At the DFT (PBEsol) level, LuMn$_{2}$Si$_{2}$ (I4/mmm) shows an atomic volume of 14.6 Å³ per atom. According to SevenNet-l3i5 (machine-learned potential), HfIrNiSi2 (Cccm) has a compression modulus of 198 GPa. At the r2SCAN+D3(BJ) level, C5H14ClN3 (P21/c) (at 6 GPa) shows an atomic volume of 6.8 Å³ per atom. When C5H14ClN3 (P21/c) at ambient pressure is measured, the volume is 8.91 Å³/atom (120 K, diffraction). According to r2SCAN0, Bi$_{4}$O$_{12}$Ti$_{3}$ (I4/mmm) (at 5 GPa) (remark: doubtful: the result may have an error that comes from the set-up or the analysis) has a median optical excitation energy of 8.654 eV. At the PET-MAD-S 1.6+D3(BJ) (machine-learned potential) level, Br$_{3}$FH$_{2}$Sc$_{2}$ (P3m1) shows an atomic volume of 16.7 Å³ per atom. According to HSE06 hybrid DFT, Ni$_{4}$Sc$_{3}$Zn$_{2}$ (C2/m) (on the lattice of Sc3Pd4Zn2) has a calculated VBM–CBM gap of 0.00 eV. At the DFT (PBEsol) level, NiPd$_{7}$ (Fm$\bar{3}$m) (spins alternating (111) planes) shows a DOS near E$_{F}$ (about ±0.4 eV) of 1.777 states/eV per atom, a maximum local spin moment of 0.857 Bohr magnetons and a relative energy E$_{rel}$ (FM-initialized state taken as zero) of 102.7 meV per Ni atom. According to DFT (PBEsol), Al$_{2}$F$_{5}$Pd (P4/mmm) has an atomic volume of 16.9 Å³ per atom. According to r2SCAN+D3(BJ), C$_{4}$H$_{16}$Cl$_{4}$FeN$_{2}$ (P2$_{1}$/c) (at 0.5 GPa) has a magnetic moment of 0.15 μB per atom. At the r2SCAN meta-GGA level, cubic perovskite FeO$_{3}$Sr (-1% biaxial strain in the (111) plane) shows an atomic volume of 11.1 Å³ per atom. At the r2SCAN meta-GGA level, TaPt5 (P-62m) shows a DOS near E$_{F}$ (about ±0.2 eV) of 0.655 states/eV per atom. According to HSE06 hybrid DFT, CuHf$_{5}$Mn$_{4}$ (P4/mmm) (+2.4% uniaxial strain along [110], other dimensions held) has a magnetic moment of 0.49 μB per atom. At the MACE-MPA-0 (machine-learned potential) level, CoIrTi$_{2}$ (R$\bar{3}$m) shows an enthalpy of formation of -0.65 eV per atom. At the DFT (PBEsol) level, Co6CuAg (Pmm2) (at 7.5 GPa) shows a DOS near E$_{F}$ (about ±0.2 eV) of 0.979 states/eV per atom, a spin polarisation near the Fermi level of -68.76 % and a maximum local spin moment of 1.742 Bohr magnetons. At the r2SCAN meta-GGA level, Pb$_{5}$Se$_{7}$SnZn (R3m) (at 6 GPa) shows an atomic volume of 25.1 Å³ per atom. According to HSE06 hybrid DFT, Ag$_{3}$AuSb$_{4}$Te$_{4}$ (P$\bar{1}$) (P-1 order with 50% unlike pairs) has a DOS near E$_{F}$ (about ±0.4 eV) of 0.231 states/eV per atom. According to HSE06+D3, S$_{3}$ScSi (P$\bar{3}$1m) has an atomic volume of 21.8 Å³ per atom. According to PET-OMat-S (machine-learned potential), triclinic CuO$_{4}$W (P$\bar{1}$) (+2.4% biaxial strain in the (001) plane, other dimensions held) has a strain energy of 12.09 meV per atom and an average in-plane normal stress (+ tensile, − compressive) of 6.473 GPa. According to r2SCAN meta-GGA, Ag$_{5}$HfMg$_{4}$ (P4/mmm) has a D$_{calc}$ of 7.442 g/cm^3, an average nearest-neighbor distance of 2.865 angstrom, a unit-cell parameter a of 3.195 angstrom, a lattice constant c of 17.82 angstrom and an avg. NN distance at the Hf site (12 neighbors) of 3.040 angstrom. According to rVV10, C$_{4}$F$_{6}$I$_{2}$Te (C2/c) has an atomic volume of 20.5 Å³ per atom. At the MACE-MPA-0 (machine-learned potential) level, O$_{6}$PbSn$_{2}$Zn (R3) (remark: without LO-TO splitting) shows a highest phonon wavenumber at q = 0 (without LO–TO splitting) of 657 cm^-1. According to PET-MAD-S 1.6 (machine-learned potential), Cd3W2N6 (I4/mmm) has a min. optical phonon freq. at Γ (imag. as negative) of -182.6 cm^-1. According to r2SCAN meta-GGA, Cd$_{2}$Ge$_{8}$S$_{5}$SeTe$_{4}$ (Cm) has an atomic volume of 24.3 Å³ per atom. At the vdW-DF2 level, Fe$_{4}$O$_{13}$P$_{5}$ (P$\bar{1}$) (remark: not the ground state; doubtful: the cells may be in different spin or electronic states, so their differences needn't come from the stated change) shows a maximum local spin moment of 3.892 Bohr magnetons.